Simulation summary

With PBEsol, we obtain for FeNiB2 (space group Imma) (+1.5% biaxial strain in the (001) plane) an average DOS within approximately ±0.2 eV of the Fermi level of 0.439 states/eV per atom, a spin polarization near EF of -43.46 %, a maximum site-projected spin moment of 0.834 μB, an energy difference ΔE with respect to the unstrained lattice of 5.379 meV atom⁻¹ and an average of the two in-plane principal stresses (tension taken as positive) of 7.304 GPa.
With PBE, we obtain for GeSi3C4 (space group Cm) (+2% biaxial strain in the (001) plane, other dimensions held) an average DOS within approximately ±0.2 eV of the Fermi level of 0.161 states/eV per atom, an energy difference ΔE with respect to the unstrained lattice of 9.680 meV atom⁻¹ and an average of the two in-plane principal stresses (tension taken as positive) of 6.580 GPa.
With PET-OMat-S (machine-learned potential), we obtain for TaSiC2 (space group No. 186) (at 3 GPa) a cell volume per atom of 12.2 Å³/atom.
With PET-MAD-S 1.6 (machine-learned potential), we obtain for AgKBr2 (space group No. 164) (remark: without LO-TO splitting) a top zone-centre optical mode of 153 cm-1.
Calculations on NbTaLu2O8 (space group No. 71) (+2.4% uniaxial strain along [001], other dimensions held) with PBEsol yield an energy difference ΔE with respect to the unstrained lattice of 6.378 meV atom⁻¹ and a uniaxial normal stress (compression negative) of 6.828 GPa.
Calculations on a two-dimensional (2D) nanosheet of BiSbSeTe2 (+3.2% uniaxial strain in its plane, at right angles to a shortest lattice vector, other dimensions held) with PBEsol yield a reciprocal of the direction-averaged inverse hole effective mass of 0.488 m0.
Calculations on Al4PAs3 (space group P3m1) with PBE yield a compression modulus of 71 GPa.
With PBE, we obtain for 14H-SiC (space group No. 156) (+3% biaxial strain in the (0001) plane, other dimensions held) (remark: doubtful: the result may have an error that comes from the set-up or the analysis) an electron effective mass m* of 0.46 m0. As measured, unstrained SiC (α, P63mc) has an electron mass of 0.6 m_e (averaged effective mass).
Calculations on Al3Ga2InN6 (space group No. 157) with PET-MAD-S 1.6 (machine-learned potential) yield a cell volume per atom of 11.5 Å³/atom.
With WC, we obtain for Ni3Pt3FeMn (space group No. 99) (remark: doubtful: it includes the strain energy of another functional's geometry) a heat of formation of -0.15 eV atom⁻¹.
With PET-MAD-S 1.6 (machine-learned potential), we obtain for V2O3 (space group No. 166) (-0.8% biaxial strain in the (0001) plane) an energy difference ΔE with respect to the unstrained lattice of 2.494 meV atom⁻¹ and an average of the two in-plane principal stresses (tension taken as positive) of -2.650 GPa.
Calculations on Cd4HgTe5 (space group No. 82) with r2SCAN yield a ρ of 6.057 g/cc, a mean nearest-neighbour distance of 2.839 Å, a lattice parameter a of 10.38 Å, a lattice parameter c of 6.561 Å and an average Cd-site bond length (4 nearest neighbors) of 2.839 Å.
Calculations on GaAlBaO3H2 (space group No. 190) with AM05 yield an electron effective mass m* of 1.14 m0.
Calculations on cubic TiSrO3 with PET-OMAD-S (machine-learned potential) yield a cell volume per atom of 11.8 Å³/atom. Experiment gives TiSrO3 (Pm-3m) a volume of 11.85 Å³/atom (diffraction).
Calculations on Co2BaSi2O8 (space group No. 1) with r2SCAN yield a total magnetic moment per atom of 0.61 Bohr magnetons per atom.
Calculations on Ga6PdCe (space group No. 123) (-2% biaxial strain in the (100) plane) with r2SCAN yield an energy difference ΔE with respect to the unstrained lattice of 7.210 meV atom⁻¹ and an average of the two in-plane principal stresses (tension taken as positive) of -3.082 GPa.